Within r2SCAN, CaLa2Ni2 (space group R-3m) is found to have a largest atom-resolved magnetic moment of 0.27 μB, a volume magnetization μ0M of 0.03 T, an abs(P(EF)) of 8 % and an energy advantage of parallel spin alignment over the best alternative arrangement of 7.6 meV per magnetic atom.

Within r²SCAN+rVV10, CsScBr3 (space group P6_3/mmc) is found to have a largest atom-resolved magnetic moment of 0.28 μB, a volume magnetization μ0M of 0.00 T and an energy advantage of parallel spin alignment over the best alternative arrangement of -2.9 meV per magnetic atom.

LiCrCl3 (space group Cc) was studied in r²SCAN+U, where its largest atom-resolved magnetic moment equals 3.46 μB, its volume magnetization μ0M equals 0.46 T and its energy advantage of parallel spin alignment over the best alternative arrangement equals 9.2 meV per magnetic atom.

Within r2SCAN, LaFeReO6 (space group C2/c) is found to have a largest atom-resolved magnetic moment of 3.73 μB, a volume magnetization μ0M of 0.40 T, an abs(P(EF)) of 100 % and an energy advantage of parallel spin alignment over the best alternative arrangement of 39.5 meV per magnetic atom.

Within r2SCAN, K2MnSiSe4 (space group I-42m) is found to have a largest atom-resolved magnetic moment of 4.34 μB, a volume magnetization μ0M of 0.00 T and an energy advantage of parallel spin alignment over the best alternative arrangement of -10.5 meV per magnetic atom.

K3Mn2O8 (space group R-3m) was studied in r²SCAN+U (remark: the magnetic order is undecided), where its largest atom-resolved magnetic moment equals 0.49 μB, its volume magnetization μ0M equals 0.06 T, its abs(P(EF)) equals 100 % and its energy advantage of parallel spin alignment over the best alternative arrangement equals 2 meV per magnetic atom.

Within r2SCAN, TiCoAuIn (space group P4/nmm) is found to have a largest atom-resolved magnetic moment of 1.57 μB, a volume magnetization μ0M of 0.00 T, an abs(P(EF)) of 0.0 % and an energy advantage of parallel spin alignment over the best alternative arrangement of -25 meV per magnetic atom.

NaTaF4 (space group P21/c) was studied in r²SCAN+rVV10, where its largest atom-resolved magnetic moment equals 0.73 μB, its volume magnetization μ0M equals 0.00 T and its energy advantage of parallel spin alignment over the best alternative arrangement equals -28 meV per magnetic atom.

MnPa2O6 (space group Immm) was studied in r²SCAN+U, where its largest atom-resolved magnetic moment equals 4.43 μB, its volume magnetization μ0M equals 0.00 T and its energy advantage of parallel spin alignment over the best alternative arrangement equals -2.9 meV per magnetic atom.

scandium chromite (space group R3c) was studied in r²SCAN+U, where its largest atom-resolved magnetic moment equals 2.38 μB, its volume magnetization μ0M equals 0.00 T and its energy advantage of parallel spin alignment over the best alternative arrangement equals -3 meV per magnetic atom. As measured, ScCrO3 (Pnma) has an ordered moment of 2.7 μB (for Cr, 1.5 K, neutron powder diffraction).

europium(II) iodide (space group Pnma) was studied in r2SCAN, where its largest atom-resolved magnetic moment equals 6.95 μB, its volume magnetization μ0M equals 0.64 T and its energy advantage of parallel spin alignment over the best alternative arrangement equals 1 meV per magnetic atom.

Within r2SCAN, Ti4Fe4H (space group I4/mmm) is found to have a largest atom-resolved magnetic moment of 2.07 μB, a volume magnetization μ0M of 0.28 T, an abs(P(EF)) of 3 % and an energy advantage of parallel spin alignment over the best alternative arrangement of 25.4 meV per magnetic atom.

cesium ozonide (space group P2_1/m) was studied in r2SCAN, where its largest atom-resolved magnetic moment equals 0.28 μB, its volume magnetization μ0M equals 0.00 T and its energy advantage of parallel spin alignment over the best alternative arrangement equals -3 meV per magnetic atom.

CaFeGe (space group P4/nmm) was studied in r2SCAN, where its largest atom-resolved magnetic moment equals 2.87 μB, its volume magnetization μ0M equals 0.00 T, its abs(P(EF)) equals 0.0 % and its energy advantage of parallel spin alignment over the best alternative arrangement equals -171.6 meV per magnetic atom.

Within r2SCAN, Mg3Fe9Cr4O24 (space group P1) is found to have a largest atom-resolved magnetic moment of 3.74 μB, a volume magnetization μ0M of 0.00 T, an abs(P(EF)) of 0.0 % and an energy advantage of parallel spin alignment over the best alternative arrangement of -176 meV per magnetic atom.

Sc2V7O10 (space group P-1) was studied in r²SCAN+U (remark: the magnetic order is undecided), where its largest atom-resolved magnetic moment equals 2.19 μB, its volume magnetization μ0M equals 0.17 T and its energy advantage of parallel spin alignment over the best alternative arrangement equals -254.9 meV per magnetic atom.

Within r2SCAN, NaEuOs4P4 (space group Cmmm) is found to have a largest atom-resolved magnetic moment of 6.71 μB, a volume magnetization μ0M of 0.47 T, an abs(P(EF)) of 18 % and an energy advantage of parallel spin alignment over the best alternative arrangement of 1 meV per magnetic atom.

Within r²SCAN+rVV10, GdLuCu2Se4 (space group Pc) is found to have a largest atom-resolved magnetic moment of 6.99 μB, a volume magnetization μ0M of 0.00 T and an energy advantage of parallel spin alignment over the best alternative arrangement of -1 meV per magnetic atom.

NiSeS (space group P213) was studied in r²SCAN+rVV10, where its largest atom-resolved magnetic moment equals 1.25 μB, its volume magnetization μ0M equals 0.00 T and its energy advantage of parallel spin alignment over the best alternative arrangement equals -111.1 meV per magnetic atom.

Within r2SCAN, K2PdCr9S16 (space group P-1) is found to have a largest atom-resolved magnetic moment of 2.77 μB, a volume magnetization μ0M of 0.00 T and an energy advantage of parallel spin alignment over the best alternative arrangement of -20 meV per magnetic atom.

NiCrSbO6 (space group P4_2nm) was studied in r2SCAN, where its largest atom-resolved magnetic moment equals 1.62 μB, its volume magnetization μ0M equals 0.38 T, its abs(P(EF)) equals 100 % and its energy advantage of parallel spin alignment over the best alternative arrangement equals 13 meV per magnetic atom.

LiLa2Cd (space group Fm-3m) was studied in r2SCAN, where its largest atom-resolved magnetic moment equals 0.16 μB, its volume magnetization μ0M equals 0.07 T, its abs(P(EF)) equals 12 % and its energy advantage of parallel spin alignment over the best alternative arrangement equals 7 meV per magnetic atom.

Within r2SCAN, NaNi2S2 (space group I4/mmm) is found to have a largest atom-resolved magnetic moment of 1.04 μB, a volume magnetization μ0M of 0.00 T, an abs(P(EF)) of 0.0 % and an energy advantage of parallel spin alignment over the best alternative arrangement of -6 meV per magnetic atom.

Li4Fe3MoO8 (space group R3m) was studied in HSE06, where its largest atom-resolved magnetic moment equals 3.86 μB, its volume magnetization μ0M equals 0.96 T and its energy advantage of parallel spin alignment over the best alternative arrangement equals 4 meV per magnetic atom.